- TlAsS2 (P21/c): HSEsol lattice constant a 6.118 Å, lattice constant b 11.254 Å, lattice constant c 12.289 Å, cell angle β 104.62 degrees
- α-manganous sulfide (Fm-3m, No. 225): optB88-vdW lattice constant a 5.134 Å [experiment: a = 5.21 Å (NaCl type (B1), 299 K)]
- L12 Pd3Pb: SCAN lattice constant a 4.058 Å [experiment: a = 4.035 Å (L1_2)]
- RhSb3 (Im-3): B3LYP lattice constant a 9.429 Å [experiment: a = 9.232 Å (skutterudite, 298 K)]
- calcite-type zinc(II) carbonate: r²SCAN+D3 lattice constant a 4.644 Å, lattice constant c 14.881 Å [experiment: a = 4.653, c = 15.026 Å (smithsonite)]
- chalcopyrite CdGeAs2 (I-42d): r²SCAN+D4 lattice constant a 5.959 Å, lattice constant c 11.252 Å [experiment: a = 5.943, c = 11.217 Å (tetragonal)]
- sulvanite (Cu3VS4): HSE06+D3 lattice constant a 5.315 Å [experiment: a = 5.37 Å (cubic, primitive cell)]
- B27-titanium monoboride: r²SCAN0 lattice constant a 6.065 Å, lattice constant b 3.030 Å, lattice constant c 4.533 Å [experiment: a = 6.14, b = 3.06, c = 4.57 Å (polycrystal, Debye-Scherrer X-ray powder diffraction, on the paper's own axes)]
- niobium(V) iodide (P-1, No. 2): HSEsol lattice constant a 7.083 Å, lattice constant b 7.622 Å, lattice constant c 10.302 Å, cell angle α 109.09 degrees, cell angle β 91.18 degrees, cell angle γ 116.03 degrees [experiment: a = 7.591, b = 10.322, c = 6.977 Å (X-ray diffraction, on the paper's own axes)]
- KTP-type RTP: DFT (r2SCAN) lattice constant a 12.976 Å, lattice constant b 6.524 Å, lattice constant c 10.545 Å [experiment: a = 12.995, b = 6.518, c = 10.582 Å (diffraction, on the paper's own axes)]
- zinc disulfide (Pa-3, No. 205): BLYP lattice constant a 6.147 Å [experiment: a = 5.954 Å (pyrite, synthesized under high pressure)]
- trigonal Te (P3121): rev-vdW-DF2 lattice constant a 4.393 Å, lattice constant c 6.001 Å [experiment: a = 4.456, c = 5.921 Å (diffraction)]
- caesium antimony bromide (P-3m1, No. 164): r²SCAN0 lattice constant a 7.974 Å, lattice constant c 9.764 Å [experiment: a = 7.902, c = 9.712 Å (layered vacancy-ordered perovskite, 300 K, powder XRD)]
- alpha-strontium metatantalate: r²SCAN+D4 lattice constant a 11.021 Å, lattice constant b 7.624 Å, lattice constant c 5.612 Å [experiment: a = 11.013, b = 7.632, c = 5.621 Å (diffraction, on the paper's own axes)]
- celestine (strontium sulphate) (Pnma, No. 62): DFT (r2SCAN) lattice constant a 8.361 Å, lattice constant b 5.353 Å, lattice constant c 6.884 Å [experiment: a = 8.371, b = 5.355, c = 6.87 Å (diffraction, on the paper's own axes)]
- monoclinic gallium monotelluride (C2/m, No. 12): HSE06+D3 lattice constant a 16.923 Å, lattice constant b 4.049 Å, lattice constant c 10.240 Å, cell angle β 102.78 degrees [experiment: a = 17.404, b = 4.077, c = 10.456 Å (on the paper's own axes)]
- CaMg2Bi2 (P-3m1): DFT (r2SCAN) lattice constant a 4.755 Å, lattice constant c 7.704 Å [experiment: a = 4.73, c = 7.68 Å (diffraction)]
- LuNiC2 (Amm2, No. 38): OFR2 lattice constant a 3.442 Å, lattice constant b 4.457 Å, lattice constant c 5.914 Å [experiment: a = 3.45, b = 4.479, c = 5.986 Å (295 K, powder X-ray diffraction, on the paper's own axes)]
- K2Au2SnS4 (P-1, No. 2): SCAN lattice constant a 7.311 Å, lattice constant b 8.205 Å, lattice constant c 9.224 Å, cell angle α 71.87 degrees, cell angle β 82.65 degrees, cell angle γ 69.02 degrees
- CsYHgSe3 (Cmcm, No. 63): PBE0 lattice constant a 4.271 Å, lattice constant b 16.251 Å, lattice constant c 11.118 Å [experiment: a = 4.223, b = 15.839, c = 10.997 Å (153 K, diffraction, on the paper's own axes)]
- B1 yttrium(III) nitride: DFT (r2SCAN) lattice constant a 4.896 Å [experiment: a = 4.877 Å (NaCl type, 296 K)]
- yttrium tetraboride (P4/mbm, No. 127): hybrid DFT (HSE06) lattice constant a 7.080 Å, lattice constant c 4.008 Å [experiment: a = 7.111, c = 4.017 Å]
- Na3Li(SO4)2·6H2O (R3c, No. 161): vdW-DF2 lattice constant a 8.525 Å, lattice constant c 30.515 Å [experiment: a = 8.44, c = 30.19 Å]
- MnGa4 (Im-3m, No. 229): hybrid DFT (HSE06) lattice constant a 5.658 Å [experiment: a = 5.596 Å (cubic PtHg4 type, 300 K, powder X-ray diffraction)]